{"compound": "orthorhombic chromium monoarsenide", "method": "B3LYP", "elastic constant C33 [GPa]": 127, "elastic constant C44 [GPa]": 85.2, "elastic constant C66 [GPa]": 55.3}
{"compound": "rhombohedral thallium arsenic selenide", "space_group": "R3m", "method": "SCAN", "elastic constant C33 [GPa]": 26.1, "elastic constant C44 [GPa]": 6.5, "elastic constant C66 [GPa]": 5.4, "expt.": "C33 37.2 GPa (acoustic velocity), C44 8.15 GPa (acoustic velocity)"}
{"compound": "rutile-type iron difluoride", "method": "MS2", "elastic constant C33 [GPa]": 172, "elastic constant C44 [GPa]": 33.4, "elastic constant C66 [GPa]": 76.8, "expt.": "C33 173.2 GPa (298 K)"}
{"compound": "GGG garnet", "method": "BEEF-vdW", "elastic constant C33 [GPa]": 241, "elastic constant C44 [GPa]": 79.9, "elastic constant C66 [GPa]": 79.9, "expt.": "C44 90.2 GPa (garnet, single crystal, 293 K, sample labelled [100])"}
{"compound": "YAG (yttrium aluminium garnet)", "space_group": "Ia-3d", "method": "PBE0", "elastic constant C33 [GPa]": 334, "elastic constant C44 [GPa]": 115, "elastic constant C66 [GPa]": 115, "expt.": "C44 115 GPa (ultrasonic velocities)"}
{"compound": "MnB4", "space_group": "P21/c", "method": "PBE+D3", "elastic constant C33 [GPa]": 559, "elastic constant C44 [GPa]": 250, "elastic constant C66 [GPa]": 247}
{"compound": "hcp Y", "space_group": "P63/mmc", "method": "revTPSS", "elastic constant C33 [GPa]": 84.3, "elastic constant C44 [GPa]": 26.6, "elastic constant C66 [GPa]": 27.5, "expt.": "C33 77 GPa, C44 25.13 GPa (α, hcp, single crystal, 300 K, adiabatic), C66 24.7 GPa (hcp, 300 K)"}
{"compound": "2H-molybdenum(IV) selenide", "method": "PBE0", "elastic constant C33 [GPa]": 3.3, "elastic constant C44 [GPa]": 2.0, "elastic constant C66 [GPa]": 67.2, "expt.": "C33 54.9 GPa (femtosecond pump-probe), C44 18.8 GPa (single crystal, micro-Brillouin light scattering), C66 71 GPa (single crystal, micro-Brillouin light scattering)"}
{"compound": "MgCu2-type Al₂Gd", "method": "PBE0", "elastic constant C33 [GPa]": 183, "elastic constant C44 [GPa]": 63.3, "elastic constant C66 [GPa]": 63.3, "expt.": "C44 64.61 GPa (4 K, measured elastic constants)"}
{"compound": "δ′-LiAl3", "space_group": "Pm-3m", "method": "BLYP", "elastic constant C33 [GPa]": 112, "elastic constant C44 [GPa]": 25.7, "elastic constant C66 [GPa]": 25.7}
{"compound": "CuSiO3·H2O", "space_group": "R-3", "method": "vdW-DF3-opt2", "elastic constant C33 [GPa]": 161, "elastic constant C44 [GPa]": 39.0, "elastic constant C66 [GPa]": 39.1}
{"compound": "CsCl-type thallium monobromide", "method": "r2SCANh", "elastic constant C33 [GPa]": 42.3, "elastic constant C44 [GPa]": 8.6, "elastic constant C66 [GPa]": 8.6, "expt.": "C44 7.57 GPa (cubic, single crystal, 298 K)"}
{"compound": "andradite (Fe₂Ca₃Si₃O₁₂)", "method": "HSE06", "elastic constant C33 [GPa]": 281, "elastic constant C44 [GPa]": 82.2, "elastic constant C66 [GPa]": 82.2, "expt.": "C44 85 GPa (andradite, garnet, single crystal, 298 K, 96 mol% andradite)"}
{"compound": "AlTa₂C MAX phase", "method": "r2SCAN+D3", "elastic constant C33 [GPa]": 361, "elastic constant C44 [GPa]": 168, "elastic constant C66 [GPa]": 114}
{"compound": "ThMn12-type titanium dodecaberyllide", "method": "rev-vdW-DF2", "elastic constant C33 [GPa]": 302, "elastic constant C44 [GPa]": 126, "elastic constant C66 [GPa]": 116}
{"compound": "B2 caesium bromide", "method": "r2SCAN+D4", "elastic constant C33 [GPa]": 31.4, "elastic constant C44 [GPa]": 8.9, "elastic constant C66 [GPa]": 8.9, "expt.": "C44 7.5 GPa (CsCl structure, single crystal, 298 K, adiabatic, ultrasonic)"}
{"compound": "alpha-diiron trioxide", "space_group": "R-3c", "method": "r2SCAN", "elastic constant C33 [GPa]": 311, "elastic constant C44 [GPa]": 81.3, "elastic constant C66 [GPa]": 91.9, "expt.": "C33 299.2 GPa (single crystal, 298 K, ultrasonic), C44 85.3 GPa (hematite, single crystal, natural crystal, slightly imperfect), C66 93.5 GPa (hematite, single crystal)"}
{"compound": "sillenite-type Bi₁₂GeO₂₀", "method": "optB86b-vdW", "elastic constant C33 [GPa]": 126, "elastic constant C44 [GPa]": 26.8, "elastic constant C66 [GPa]": 26.8, "expt.": "C44 25.5 GPa (single crystal, constant electric field)"}
{"compound": "hashemite (barium chromate(VI))", "method": "rVV10", "elastic constant C33 [GPa]": 109, "elastic constant C44 [GPa]": 0.7, "elastic constant C66 [GPa]": 17.2}
{"compound": "cubic tantalum(IV) carbide", "method": "r2SCAN+rVV10", "elastic constant C33 [GPa]": 771, "elastic constant C44 [GPa]": 192, "elastic constant C66 [GPa]": 192, "expt.": "C44 153 GPa (B1, single crystal, ultrasonics)"}
{"compound": "monoclinic lead(II) chromate", "space_group": "P2₁/c", "method": "revPBE+D3", "remark": "D3 may have made this false", "elastic constant C33 [GPa]": 51.7, "elastic constant C44 [GPa]": 18.1, "elastic constant C66 [GPa]": 13.4}
{"compound": "hexagonal AlTi₂N", "space_group": "P6₃/mmc", "method": "OFR2", "elastic constant C33 [GPa]": 309, "elastic constant C44 [GPa]": 136, "elastic constant C66 [GPa]": 131}
{"compound": "orthorhombic nickel orthovanadate", "space_group": "Cmce", "method": "RPBE", "elastic constant C33 [GPa]": 196, "elastic constant C44 [GPa]": 57.5, "elastic constant C66 [GPa]": 52.1}
{"compound": "hcp Mg", "space_group": "P63/mmc", "method": "r2SCANh", "elastic constant C33 [GPa]": 82.8, "elastic constant C44 [GPa]": 25.7, "elastic constant C66 [GPa]": 20.3, "expt.": "C33 61.7 GPa (hcp, single crystal, 298 K), C44 16 GPa (hcp, 298 K), C66 16.8 GPa (hcp, single crystal)"}
{"compound": "bcc elemental lithium", "method": "r2SCAN+D3", "elastic constant C33 [GPa]": 15.0, "elastic constant C44 [GPa]": 11.5, "elastic constant C66 [GPa]": 11.5, "expt.": "C44 9.6 GPa (single crystal)"}
{"compound": "hexagonal In₂SrAs₂", "space_group": "P6₃/mmc", "method": "HSE06+D3", "elastic constant C33 [GPa]": 102, "elastic constant C44 [GPa]": 32.4, "elastic constant C66 [GPa]": 37.2}
{"compound": "bcc elemental iron", "space_group": "Im-3m", "method": "rev-vdW-DF2", "elastic constant C33 [GPa]": 301, "elastic constant C44 [GPa]": 113, "elastic constant C66 [GPa]": 113, "expt.": "C44 117 GPa (298 K, ambient conditions)"}
{"compound": "LiH", "space_group": "Fm-3m", "method": "MS2", "elastic constant C33 [GPa]": 91.1, "elastic constant C44 [GPa]": 53.1, "elastic constant C66 [GPa]": 53.1, "expt.": "C44 47.2 GPa (0 K, adiabatic, 7Li isotope)"}
{"compound": "BGO (bismuth orthogermanate)", "method": "PBE0", "elastic constant C33 [GPa]": 109, "elastic constant C44 [GPa]": 43.4, "elastic constant C66 [GPa]": 43.4, "expt.": "C44 43.6 GPa (single crystal, 298 K)"}
{"compound": "rock-salt potassium iodide", "method": "rev-vdW-DF2", "elastic constant C33 [GPa]": 33.3, "elastic constant C44 [GPa]": 3.7, "elastic constant C66 [GPa]": 3.7, "expt.": "C44 3.7 GPa (cubic, single crystal, 298 K)"}
{"compound": "cubic Al₂Co₃Si₃O₁₂", "space_group": "Ia-3d", "method": "LDA", "elastic constant C33 [GPa]": 324, "elastic constant C44 [GPa]": 90.5, "elastic constant C66 [GPa]": 90.5}
{"compound": "Yb2Ti2O7", "space_group": "Fd-3m", "method": "r2SCAN", "elastic constant C33 [GPa]": 366, "elastic constant C44 [GPa]": 103, "elastic constant C66 [GPa]": 103}